Within r²SCAN, Mn7SiO12 (I41/acd) is found to have a bulk modulus B0 of 188 GPa.
Within r2SCAN, under hydrostatic pressure, scheelite-type MoBaO4 is found to have a bulk modulus B0 of 63 GPa. In experiments on it, the bulk modulus is 56 GPa (scheelite, high-pressure synchrotron powder X-ray diffraction).
Within r2SCAN0, chalcopyrite SnZnP2 is found to have a bulk modulus B0 of 78 GPa. Measurements on it find a bulk modulus of 69.4 GPa (chalcopyrite, 298 K).
HfB2O5 (P21/c) was studied in RPBE, where its bulk modulus B0 equals 204 GPa. In the lab, it shows a bulk modulus of 223 GPa (single crystal, synchrotron single-crystal X-ray diffraction in a diamond anvil cell).
Li2B4O7 (I41cd) was studied in AM05, where its bulk modulus B0 equals 38 GPa.
Within B3LYP, MAX-phase AlTi2N is found to have a bulk modulus B0 of 163 GPa. As measured, it has a bulk modulus of 169 GPa (MAX phase).
sodium beta-alumina (Al11NaO17) was studied in vdW-DF-cx, where its bulk modulus B0 equals 156 GPa. In experiments on Al11NaO17 (P63/mmc), the bulk modulus is 150 GPa (beta alumina, ceramic, nominal composition).
Within rVV10, rutile MgF2 (P42/mnm) is found to have a bulk modulus B0 of 99 GPa. When MgF2 (P42/mnm) is measured, the bulk modulus is 99.1 GPa.